First-principles data

rock-salt LaS (Fm-3m) by DFT (PBE) (remark: without LO-TO splitting) -> ω_max(Γ) 253 1/cm
In2AlSbAs2 (Imm2), on the lattice of In2GaSbAs2 by DFT (PBEsol) (remark: without LO-TO splitting) -> ω_max(Γ) 337 1/cm
SnPtS2Se2 (Pm) by PBE+D3(BJ) (remark: without LO-TO splitting) -> ω_max(Γ) 307 1/cm
intermetallic PtZnAl (F4̄3m) by DFT (PBE) (remark: without LO-TO splitting) -> ω_max(Γ) 248 1/cm
grattarolaite (Fe3PO7) (R3m) by DFT (PBEsol) (remark: not the ground state; without LO-TO splitting) -> ω_max(Γ) 1015 1/cm
intermetallic HfCu₂Al (P4mm) by PET-OMat-S (machine-learned potential) (remark: without LO-TO splitting) -> ω_max(Γ) 278 1/cm
lead tin hafnium oxide (Pb₂SnHfO₆) (P4/mmm) by MACE-MPA-0 (machine-learned potential) (remark: without LO-TO splitting) -> ω_max(Γ) 753 1/cm
geikielite (MgTiO3) (R-3), at 2.5 GPa by DFT (PBEsol) (remark: without LO-TO splitting) -> ω_max(Γ) 712 1/cm; vs observed: MgTiO3 (R-3) at ambient pressure: highest zone-centre phonon = 714 cm⁻¹ (powder, 293 K, Raman spectroscopy)